First-principles data

At the strained cells' levels (r2SCAN, without spin-orbit coupling) level, BeGeN2 in Pna21, #33 shows a hole deformation potential of 2.7 eV.

At the r2SCAN meta-GGA level, the Ir3Ge (112) surface in I4/mcm, #140 shows a work function Φ of 5.0 eV.

According to r2SCAN+U, LiNiPO4 in Pnma has a total magnetic moment per atom of 0.0 μ_B/atom.

At the r2SCAN+rVV10 level, Ag3TaTe4 in P-43m, #215 shows a mass per unit volume of 6.55 g/cm³, an energy above the lowest-energy combination of other phases of -5 meV per atom and a cohesive energy of the solid of 3.67 eV atom⁻¹.

According to r2SCAN, for the best-conducting or the mean polarisation, CaHfZrN3 in P3m1, #156 has a photon energy for an interband contribution of 1 to the imaginary permittivity (light polarized along the best-conducting direction or polarization-averaged) of 0.69 eV and a lowest plasmon energy (best-conducting or mean polarization) of 1.92 eV.

According to r2SCAN meta-GGA, VW3 in Pm-3n, #223 has a shear modulus of elasticity of 112 GPa and an elastic modulus (E) of 298 GPa.

According to GGA-PBEsol, PrCr2Si2C in P4/mmm has a shear modulus of elasticity of 124 GPa and an elastic modulus (E) of 299 GPa.

According to r2SCAN meta-GGA, the CsFeF6 (11-20) surface in R-3, #148 has a VBM depth below vacuum of 9.5 eV.

According to r2SCAN meta-GGA, the CrAlGe (010) surface in Fdd2, #43 has a work function Φ of 4.2 eV.

At the r2SCAN meta-GGA level, YNbN2 in R3m, #160 shows a total magnetic moment per atom of 0.0 μ_B/atom.

According to r2SCAN+rVV10, Mg2PtAuSnSb in R3m has a width of the transparency window above the lowest plasmon of 0.00 eV, an energy width of the hyperbolic regime of 0.00 eV, a CIELAB chroma C*ab of 37, a CIE L* of 59, an a* value of 37 and a b* component in CIE L*a*b* color space of -5.

At the r2SCAN meta-GGA level, YFe3RhAs12 in R-3, #148 shows an enthalpy of formation of -0.4 eV atom⁻¹.

At the G₀W₀@r2SCAN level, Sc5Cu12Al12 in I-43m, #217 (start: r²SCAN) shows a G0W0 electron lifetime at 2 eV of 6.3 fs, an electron inelastic mean free path λ at 2 eV in the G0W0 approximation of 1.2 nm, a τh at 2 eV (G₀W₀) of 8.0 fs, a hot-hole inelastic mean free path λh at 2 eV from one-shot GW of 1.8 nm and an electron inelastic mean free path λ at 5 eV in the G0W0 approximation of 0.3 nm.

At the r2SCANh level, MgTiMoO6 in P3, #143 shows a calculated band gap of 4.2 eV.

At the r2SCAN meta-GGA level, copper antimony ditelluride in P3m1, #156 shows a calculated min. direct gap of 0.66 eV.

According to isotropic Eliashberg theory in r2SCAN, YScZr2N4 in R-3m, #166 (spin-orbit: if heavy) has a Tc from the isotropic Eliashberg equations using r2SCAN with any SOC correction applied of 2.0 K.

According to r2SCAN meta-GGA, Tl2CdSiTe4 in I-42m, #121 has a bulk modulus K of 24 GPa.

At the r2SCAN with the gap of HSE06, with independent particles level, CaTi2SnO6 in R3, #146 shows a film extinction coefficient at 633 nm of 0.00 and a n (film, λ = 633 nm) of 2.54.

At the r2SCAN+U level, SrMn2O3 in Cmc21 shows a bulk modulus K of 95 GPa.

At the HSE06 hybrid DFT level, ZnGaGeN3 in C2221, #20 shows an enthalpy of formation of -0.3 eV atom⁻¹.

At the r2SCAN, Reuss's bound at 300 K level, rutile chromium dioxide shows a r2SCAN-calculated K_Reuss at 300 K of 241.4 GPa. In experiments on it, the bulk modulus is 235 GPa (powder, high-pressure X-ray diffraction).

According to r2SCAN meta-GGA, Sc8Bi7Se in Fm-3m, #225 has a total magnetic moment per atom of 0.0 μ_B/atom.

At the HSE06 hybrid DFT level, La3SnO6 in R-3 shows a calculated band gap of 3.3 eV.

At the r2SCAN meta-GGA level, holmium digallide in P6/mmm, #191 (remark: 4f moments left out) shows a total magnetic moment per atom of 0.0 μ_B/atom.

According to strained cells' levels (r2SCAN, without spin-orbit coupling), TlCuHfTe3 in P21/m (temperature: 600, bands: hse06, carriers: electrons, doping: 19) has a CBM deformation potential E_def of 0.8 eV.

According to r2SCAN meta-GGA, BeTe in P63mc has a mass per unit volume of 5.01 g/cm³, an energy above the lowest-energy combination of other phases of -463 meV per atom and a cohesive energy of the solid of 3.50 eV atom⁻¹. Experimentally, BeTe (F-43m) has a cohesive energy of 661 kJ/mol (heats of formation). Experimentally, BeTe (zincblende, F-43m) has a density of 5.09 g/cm³ (calculated (X-ray) density).

At the r2SCAN meta-GGA level, the YTcRu (121) surface in Imma, #74 shows a work function Φ of 3.5 eV.

At the r2SCAN+U level, MnV2F6 in P42/mnm shows a cell volume per atom of 13 Å^3/atom.

According to r2SCAN+U, CuBe4CoO6 in P-3m1 (temperature: 300) has a lattice thermal conductivity along the c axis at 300 K (BTE, r2SCAN+U) of 44.20 W m⁻¹ K⁻¹.

According to DFT-LDA, Pd7Zn3 in P4/mmm, #123 has a cell volume per atom of 14 Å^3/atom.

According to r2SCAN+rVV10, low-temperature triclinic iridium ditelluride has a plasma frequency ωp along a of 4.42 eV, an unscreened plasma frequency along b of 3.19 eV, a c-axis plasma energy ħω_p of 1.98 eV and a highest Drude plasma frequency along any direction of 4.42 eV.

At the r2SCAN meta-GGA level, AgGa2Si2AsP4 in P1, #1 shows an energy above the lowest-energy combination of other phases of 7 meV per atom and a cohesive energy of the solid of 3.72 eV atom⁻¹.